Benchmark for PbBi4Te7 (P-3m1)

### Lattice thermal conductivity at 300 K
| source | value | notes |
|---|---|---|
| r²SCAN+rVV10 | 1.2 W/(m K) | calculated |
| experiment | 1.71 W/(m K) | thermal conductivity, in the basal plane, 295 K, less the electrons' part, phonon part of the measured thermal conductivity |
| experiment | 0.52 W/(m K) | thermal conductivity, along c, 295 K, less the electrons' part, phonon part of the measured thermal conductivity |